DFT results

Crystal, Space group, System, Method, Result, observed
ZnAs, Pbca, temperature: 300, HSE06, "largest eigenvalue of the κ_l tensor at room temperature (HSE06 + BTE) 3.45 W/m·K; Tr(κ_L)/3 of the isotope-pure crystal at room temperature from the phonon Boltzmann equation with HSE06 3.21 W/m·K; 4-phonon scattering normalised by total scattering for heat-transporting modes at room temperature (phonon Boltzmann equation, HSE06 hybrid DFT) 9.2 %; Λ_50 at room temperature (phonon BTE, HSE06) 82.4 nm; κ_ph(300 K) along a from HSE06 Boltzmann transport calculations 2.86 W/m·K; κ_ph,b (300 K, HSE06 BTE) 3.28 W/m·K", "thermal conductivity 2 W/(m K) (295 K, total conductivity measured at 2-400 K)"
trigonal Sc2MoO6, P321, temperature: 300, HSE06, "largest eigenvalue of the κ_l tensor at room temperature (HSE06 + BTE) 2.86 W/m·K; Tr(κ_L)/3 of the isotope-pure crystal at room temperature from the phonon Boltzmann equation with HSE06 2.86 W/m·K; 4-phonon scattering normalised by total scattering for heat-transporting modes at room temperature (phonon Boltzmann equation, HSE06 hybrid DFT) 9.6 %; Λ_50 at room temperature (phonon BTE, HSE06) 32.8 nm; κ_ph(300 K) along a from HSE06 Boltzmann transport calculations 2.84 W/m·K; κ_ph,b (300 K, HSE06 BTE) 2.84 W/m·K", -
Nb2O5, C2, -, HSE06, largest eigenvalue of the κ_l tensor at room temperature (HSE06 + BTE) 4.22 W/m·K, -
orthorhombic La4O4Se2S, Amm2, -, HSE06, largest eigenvalue of the κ_l tensor at room temperature (HSE06 + BTE) 5.26 W/m·K, -
CaV2O6, C2/m, temperature: 300, HSE06, "largest eigenvalue of the κ_l tensor at room temperature (HSE06 + BTE) 5.70 W/m·K; Tr(κ_L)/3 of the isotope-pure crystal at room temperature from the phonon Boltzmann equation with HSE06 3.56 W/m·K; 4-phonon scattering normalised by total scattering for heat-transporting modes at room temperature (phonon Boltzmann equation, HSE06 hybrid DFT) 28.1 %; Λ_50 at room temperature (phonon BTE, HSE06) 4.3 nm; κ_ph(300 K) along a from HSE06 Boltzmann transport calculations 2.00 W/m·K; κ_ph,b (300 K, HSE06 BTE) 5.70 W/m·K", -
monoclinic KCuZrTe3, P21/m, temperature: 300, HSE06, "largest eigenvalue of the κ_l tensor at room temperature (HSE06 + BTE) 1.72 W/m·K; Tr(κ_L)/3 of the isotope-pure crystal at room temperature from the phonon Boltzmann equation with HSE06 0.97 W/m·K; 4-phonon scattering normalised by total scattering for heat-transporting modes at room temperature (phonon Boltzmann equation, HSE06 hybrid DFT) 15.3 %; Λ_50 at room temperature (phonon BTE, HSE06) 10.8 nm; κ_ph(300 K) along a from HSE06 Boltzmann transport calculations 0.42 W/m·K; κ_ph,b (300 K, HSE06 BTE) 1.72 W/m·K", -
orthorhombic CaMgGeO4, Pnma, temperature: 300, HSE06, "largest eigenvalue of the κ_l tensor at room temperature (HSE06 + BTE) 6.98 W/m·K; Tr(κ_L)/3 of the isotope-pure crystal at room temperature from the phonon Boltzmann equation with HSE06 6.10 W/m·K; 4-phonon scattering normalised by total scattering for heat-transporting modes at room temperature (phonon Boltzmann equation, HSE06 hybrid DFT) 3.4 %; Λ_50 at room temperature (phonon BTE, HSE06) 37.3 nm; κ_ph(300 K) along a from HSE06 Boltzmann transport calculations 4.53 W/m·K; κ_ph,b (300 K, HSE06 BTE) 6.52 W/m·K", -
orthorhombic silver metagermanate, P212121, temperature: 300, HSE06, "largest eigenvalue of the κ_l tensor at room temperature (HSE06 + BTE) 1.37 W/m·K; Tr(κ_L)/3 of the isotope-pure crystal at room temperature from the phonon Boltzmann equation with HSE06 1.16 W/m·K; 4-phonon scattering normalised by total scattering for heat-transporting modes at room temperature (phonon Boltzmann equation, HSE06 hybrid DFT) 14.8 %; Λ_50 at room temperature (phonon BTE, HSE06) 8.2 nm; κ_ph(300 K) along a from HSE06 Boltzmann transport calculations 1.37 W/m·K; κ_ph,b (300 K, HSE06 BTE) 0.91 W/m·K", -
monoclinic NaGaSi2O6, C2/c, temperature: 300, HSE06, "largest eigenvalue of the κ_l tensor at room temperature (HSE06 + BTE) 8.28 W/m·K; Tr(κ_L)/3 of the isotope-pure crystal at room temperature from the phonon Boltzmann equation with HSE06 6.14 W/m·K; 4-phonon scattering normalised by total scattering for heat-transporting modes at room temperature (phonon Boltzmann equation, HSE06 hybrid DFT) 8.8 %; Λ_50 at room temperature (phonon BTE, HSE06) 24.1 nm; κ_ph(300 K) along a from HSE06 Boltzmann transport calculations 4.93 W/m·K; κ_ph,b (300 K, HSE06 BTE) 5.14 W/m·K", -
Cd4BeTe5, I-4, temperature: 300, HSE06, "largest eigenvalue of the κ_l tensor at room temperature (HSE06 + BTE) 4.46 W/m·K; Tr(κ_L)/3 of the isotope-pure crystal at room temperature from the phonon Boltzmann equation with HSE06 4.35 W/m·K; 4-phonon scattering normalised by total scattering for heat-transporting modes at room temperature (phonon Boltzmann equation, HSE06 hybrid DFT) 15.6 %; Λ_50 at room temperature (phonon BTE, HSE06) 179.5 nm; κ_ph(300 K) along a from HSE06 Boltzmann transport calculations 4.46 W/m·K; κ_ph,b (300 K, HSE06 BTE) 4.46 W/m·K", -
T2-MgAl2C2, P-3m1, temperature: 300, HSE06, "largest eigenvalue of the κ_l tensor at room temperature (HSE06 + BTE) 22.68 W/m·K; Tr(κ_L)/3 of the isotope-pure crystal at room temperature from the phonon Boltzmann equation with HSE06 20.64 W/m·K; 4-phonon scattering normalised by total scattering for heat-transporting modes at room temperature (phonon Boltzmann equation, HSE06 hybrid DFT) 7.6 %; Λ_50 at room temperature (phonon BTE, HSE06) 30.1 nm; κ_ph(300 K) along a from HSE06 Boltzmann transport calculations 22.68 W/m·K; κ_ph,b (300 K, HSE06 BTE) 22.68 W/m·K", -
orthorhombic perovskite strontium hafnate, Pnma, -, HSE06, largest eigenvalue of the κ_l tensor at room temperature (HSE06 + BTE) 4.48 W/m·K, -
aragonite-type strontium carbonate, -, -, HSE06, largest eigenvalue of the κ_l tensor at room temperature (HSE06 + BTE) 2.56 W/m·K, -
Mg4CdS5, I-4m2, -, HSE06, largest eigenvalue of the κ_l tensor at room temperature (HSE06 + BTE) 15.72 W/m·K, -
tetragonal Cu2MgO4, I41/amd, -, HSE06, largest eigenvalue of the κ_l tensor at room temperature (HSE06 + BTE) 47.51 W/m·K, -
BeTe, F-43m, -, HSE06, largest eigenvalue of the κ_l tensor at room temperature (HSE06 + BTE) 87.15 W/m·K; κ_L enhancement of the isotopically pure crystal over natural abundance at room temperature in HSE06 117.17 %, -
monoclinic CuBSeS, Cc, -, HSE06, largest eigenvalue of the κ_l tensor at room temperature (HSE06 + BTE) 7.97 W/m·K, -
pseudowollastonite-type strontium metasilicate, -, -, HSE06, largest eigenvalue of the κ_l tensor at room temperature (HSE06 + BTE) 2.90 W/m·K, -
inverse perovskite Sr3GeO, Pnma, -, HSE06, largest eigenvalue of the κ_l tensor at room temperature (HSE06 + BTE) 2.02 W/m·K; κ_L enhancement of the isotopically pure crystal over natural abundance at room temperature in HSE06 0.91 %, -
Mg2SiO4, Fd-3m, -, HSE06, largest eigenvalue of the κ_l tensor at room temperature (HSE06 + BTE) 30.25 W/m·K, -
rhombohedral promethium(III) sulfide, R-3c, -, HSE06, largest eigenvalue of the κ_l tensor at room temperature (HSE06 + BTE) 4.33 W/m·K, -
monoclinic Mg2SnGeN4, Pc, "temperature: 300, grain: 20", HSE06, "largest eigenvalue of the κ_l tensor at room temperature (HSE06 + BTE) 48.15 W/m·K; Tr(κ_L)/3 of the isotope-pure crystal at room temperature from the phonon Boltzmann equation with HSE06 49.00 W/m·K; 4-phonon scattering normalised by total scattering for heat-transporting modes at room temperature (phonon Boltzmann equation, HSE06 hybrid DFT) 2.0 %; Λ_50 at room temperature (phonon BTE, HSE06) 368.6 nm; κ_ph(300 K) along a from HSE06 Boltzmann transport calculations 42.46 W/m·K; κ_ph,b (300 K, HSE06 BTE) 45.81 W/m·K", -
rhombohedral Y3InO6, R-3, -, HSE06, largest eigenvalue of the κ_l tensor at room temperature (HSE06 + BTE) 12.00 W/m·K, -
monoclinic AgCdGaTe3, Cm, temperature: 300, HSE06, "largest eigenvalue of the κ_l tensor at room temperature (HSE06 + BTE) 2.40 W/m·K; Tr(κ_L)/3 of the isotope-pure crystal at room temperature from the phonon Boltzmann equation with HSE06 2.26 W/m·K; 4-phonon scattering normalised by total scattering for heat-transporting modes at room temperature (phonon Boltzmann equation, HSE06 hybrid DFT) 22.2 %; Λ_50 at room temperature (phonon BTE, HSE06) 89.6 nm; κ_ph(300 K) along a from HSE06 Boltzmann transport calculations 2.22 W/m·K; κ_ph,b (300 K, HSE06 BTE) 2.40 W/m·K", -